[PBE] tetragonal Si2W (I4/mmm, No. 139), neutral Va_W center, Si-rich case, periodic cell with 27 atoms (remark: doubtful: it includes the strain energy of another functional's geometry): E_form = 2.20 eV
[LDA] monoclinic AgAlSSe (Cc, No. 9): volume per atom = 21.7 Å3/atom
[SevenNet-0 (machine-learned potential)] rock salt BiSc(001) (Fm-3m, No. 225), 18.0 Å thick layer: surface formation energy = 0.47 J/m2
[PBEsol] orthorhombic AlB2N2P (Imm2, No. 44), neutral Va_N center (next to 4 B), 30-atom cell, μi = μi(pure element): E_form = 4.16 eV
[PBE] Sr2MnO4, (001) film, about 12 Å thick (remark: not the ground state): calculated band gap Eg = 0.00 eV
[PBEsol] CrB-type CaSi (Cmcm, No. 63): volume per atom = 23.1 Å3/atom [measured: volume 24.22 Å³/atom (diffraction)]
[LDA] rhombohedral Ge3Sn(11-20) (R3m, No. 160), d_slab = 6.3 Å, hydrogen termination: CBM depth below vacuum = 3.63 eV
[r2SCAN+rVV10] InP, (110)-oriented film, approximately 10 Å thick, with N on the outermost P sites: IP = 4.91 eV
[PBE] NbCrP (Pnma), (001) surface, 3.7 Å film: magnetic moment = 0.22 μ_B/atom
[WC] AgNiAu2Sn2 (Cmcm): calculated band gap Eg = 0.00 eV
[r2SCAN] monoclinic C2Ni6ScTe2 (Pm, No. 6): density of states within about 0.4 eV of the Fermi energy = 0.523 states/eV per atom
[TPSS] moganite (O2Si), (001) slab, 3.4 Å thick layer: IP = 8.44 eV [measured: O2Si (amorphous): ionisation energy 9.4 eV]
[r2SCAN] tetragonal CuLaSb2 (P4/nmm, No. 129), neutral Cu_Sb center (4-fold site), 32-atom cell, μi = μi(pure element) (remark: doubtful: it includes the strain energy of another functional's geometry): E_form = 1.94 eV
[PBEsol] tetragonal PbTiO3 (P4mm), neutral Ti vacancy, 30-atom cell, from the pure elements: E_form = 11.96 eV
[rSCAN] Mo (Im-3m): density of states within about 0.4 eV of the Fermi energy = 0.602 states/eV per atom
[SCAN] CrB-type GeY(010), 21.5 Å thick layer: density of states within about 0.2 eV of the Fermi energy = 0.506 states/eV per atom